At the DFT-HSE06 level, Bi7MnGa16S32 [I4] shows a calculated band gap E_g of 1.42 eV.
According to DFT-HSE06, As2Te2Se [R-3m] has a calculated band gap E_g of 0.83 eV. When As2Te2Se (amorphous) is measured, the optical gap is 1.2 eV (absorption gap extrapolated to 0 K).
According to DFT-HSE06, HgCd2O3 [C2/m] has a calculated band gap E_g of 1.39 eV.
According to DFT-HSE06, Ba7MgTa32O88 [P312] has a calculated band gap E_g of 4.98 eV.
According to DD-RSH-CAM with spin-orbit coupling, Mg3SeS2 [P-3m1] has a calculated band gap E_g of 3.34 eV.
According to HSE06+D3, Tl2ZrSeS2 [P21/m] has a calculated band gap E_g of 1.06 eV.
According to r2SCAN+rVV10, NaYS4 [P4/nbm] has a calculated band gap E_g of 1.30 eV.
At the DFT-HSE06 level, thortveitite-type Cd2As2O7 [C2/m] shows a calculated band gap E_g of 3.69 eV.
According to r2SCAN+U, Sr3PbV12O32 [C2/m] has a calculated band gap E_g of 0.88 eV.
At the DFT-r2SCAN level, SrYCl5 [C2/c] shows a calculated band gap E_g of 4.40 eV.
At the r2SCAN+rVV10 level, Hf3Ge2 [P4/mbm] shows a calculated band gap E_g of 0.00 eV. When it is measured, the band gap is 0 eV (metallic, no gap).
According to DFT-HSE06, Be2PbGeP4 [I-4] has a calculated band gap E_g of 0.71 eV.
At the G0W0 with spin-orbit coupling level, Cd5Se4S [Cmc2_1] shows a calculated band gap E_g of 1.81 eV.
At the DFT-HSE06 level, AgCuZnSnTe4 [I-4] shows a calculated band gap E_g of 0.92 eV.
At the DFT-r2SCAN level, Ta2Cu [P4/nmm] shows a calculated band gap E_g of 0.00 eV.
At the G0W0 with spin-orbit coupling level, Mg2GeO4 (magnesium orthogermanate) [Pnma] shows a calculated band gap E_g of 6.82 eV. In experiments on Mg2GeO4 (spinel, Fd-3m), the optical gap is 5.1 eV (film, spectroscopic ellipsometry).
At the DFT-HSE06 level, pyroxene-type BiGaO3 shows a calculated band gap E_g of 3.10 eV.
According to r2SCAN+U, Sr16CuNi15O48 [P-1] has a calculated band gap E_g of 0.71 eV.
According to r2SCAN+D4, BiAs (bismuth arsenide) [R3m] has a calculated band gap E_g of 0.00 eV.
According to r2SCAN+rVV10, LaNiSn [Pnma] has a calculated band gap E_g of 0.00 eV. In experiments on it, the band gap is 0 eV (a metal, no gap).
According to evGW0, NaCN2H (monosodium cyanamide) [Pbcm] has a calculated band gap E_g of 7.72 eV.
According to DFT-HSE06, Ca4Ta6O19 [I23] has a calculated band gap E_g of 4.35 eV.
At the G0W0 with spin-orbit coupling level, In4SnSe8 [I-4] shows a calculated band gap E_g of 1.79 eV.
At the DFT-HSE06 level, RuNb8Mo3O32 [P1] shows a calculated band gap E_g of 1.75 eV.